DFT results

wolframite-type WZnO₄ (on the r2SCAN structure) was studied in G₀W₀@HSE06, where its calculated band gap equals 4.86 eV.
Fe₂SrAs₂ [I4/mmm, no. 139] was studied in r²SCAN+D3, where its calculated band gap equals 0.00 eV.
Within QSGW, rhombohedral CsGeBr3 [R3m] (on the r2SCAN+rVV10 structure) is found to have a calculated band gap of 2.70 eV.
P₂Se₅ [P2₁/c, no. 14] (on the r2SCAN+rVV10 structure) was studied in r²SCANh, where its calculated band gap equals 1.93 eV.
Within LDA, 3R-InSe is found to have a calculated band gap of 0.20 eV. As measured, it has a band gap of 1.25 eV (γ, single crystal, 298 K, PL peak energy, exfoliated multilayer flake about 20 nm thick, photoluminescence).
CuN3 [I41/a] was studied in r2SCAN, where its calculated band gap equals 1.38 eV. In the lab, it shows a band gap of 4.17 eV.
scheelite-type MoBaO₄ [I4₁/a, no. 88] was studied in HSE06, where its calculated band gap equals 5.73 eV. In experiments on it, the optical gap is 4.5 eV (scheelite, powder, ball-milled 5 h at 500 rpm, crystallite size 24 nm, UV-Vis absorption).
wurtzite CdSe (on the r2SCAN+rVV10 structure) was studied in DD-RSH-CAM with spin-orbit coupling, where its calculated band gap equals 1.97 eV. When it is measured, the band gap is 1.7 eV (300 K).
xenotime YPO₄ (on the r2SCAN structure) was studied in r²SCAN0, where its calculated band gap equals 9.03 eV. As measured, it has an optical gap of 8.55 eV (powder, 7 K, exciton peak in VUV luminescence excitation spectrum).
Within rVV10, MnPSe₃ [R-3, no. 148] is found to have a calculated band gap of 0.78 eV. Measurements on it find a band gap of 2.27 eV (rhombohedral van der Waals layered, optical absorption).
Sm2Ti2O5S2 [I4/mmm] was studied in r²SCAN0 (remark: 4f levels left out), where its calculated band gap equals 2.96 eV. Experiment gives it a band gap of 2.13 eV.
NaBH₄ [P4₂/nmc, no. 137] was studied in r²SCAN+rVV10, where its calculated band gap equals 6.74 eV.
CuBaB₂O₅ [C2, no. 5] was studied in HSE06, where its calculated band gap equals 3.87 eV.
Li₂Mo₂O₁₁Se₂ [Pmn2₁, no. 31] was studied in r²SCANh, where its calculated band gap equals 3.50 eV.
Within HSE06, corrected for spin-orbit coupling, WCoBa₂O₆ [Fm-3m, no. 225] is found to have a calculated band gap of 3.03 eV. In experiments on it, the optical gap is 2.6 eV (single crystal, surface photovoltage at room temperature).
Al₂ZnO₄ spinel [Fd-3m, no. 227] (on the r2SCAN structure) was studied in mBJ, where its calculated band gap equals 5.96 eV.
ulexite (NaCaB₅O₆(OH)₆·5H₂O) was studied in PBEsol, where its calculated band gap equals 5.27 eV.
Within optB86b-vdW, Mn₂BaSb₂ [I4/mmm, no. 139] is found to have a calculated band gap of 0.12 eV. Experimentally, it has a band gap of 0.41 eV (tetragonal ThCr2Si2-type, four-probe electrical resistivity).
ScAlO3 perovskite [Pnma] was studied in RPBE, where its calculated band gap equals 4.65 eV.
Within B3LYP, Li₂WO₆Te [P2₁/c, no. 14] is found to have a calculated band gap of 5.34 eV.
Within HSE06 with spin-orbit coupling, CdSiP₂ chalcopyrite (on the r2SCAN structure) is found to have a calculated band gap of 2.00 eV. When CdSiP2 (I-42d) is measured, the band gap is 2.2 eV.
Mo₃Zn₂O₈ [P6₃mc, no. 186] (on the r2SCAN+U structure) was studied in G₀W₀@r²SCAN, where its calculated band gap equals 2.90 eV. When it is measured, the band gap is 1.9 eV.
Within HSE06, Ga₃Ce₃Ge₂O₁₀S₃ [P-62c, no. 190] (on the r2SCAN structure) is found to have a calculated band gap of 3.17 eV.
Within optB88-vdW, rock-salt YbTe is found to have a calculated band gap of 0.00 eV. Experimentally, YbTe (Fm-3m) has a band gap of 1.8 eV (rock salt).
Within PBE0, LiF [Fm-3m] is found to have a calculated band gap of 12.29 eV. Experiment gives LiF (Fm-3m) a band gap of 14.2 eV.
Within HSE06+D3, HgCr2S4 [Fd-3m] (remark: D3 may have made this false) is found to have a calculated band gap of 0.97 eV. As measured, HgCr2S4 (Fd-3m) has an optical gap of 1.4 eV (optical absorption edge).
Eu2W3O12 [C2/c] was studied in LDA, where its calculated band gap equals 0.00 eV.
Within revPBE+D3, wolframite-type WFeO₄ (remark: D3 may have made this false) is found to have a calculated band gap of 0.08 eV.
In₂Li₂GeS₆ [Cc, no. 9] was studied in r²SCAN0, where its calculated band gap equals 4.13 eV. Experiment gives it a band gap of 3.45 eV (powder).
Within HSE06, HfCs₂F₆ [P-3m1, no. 164] is found to have a calculated band gap of 9.37 eV.
MoSi2-type Al₂Os was studied in r²SCAN0, where its calculated band gap equals 1.70 eV.
orthorhombic Ca₂Ge was studied in revPBE+D3, where its calculated band gap equals 0.14 eV.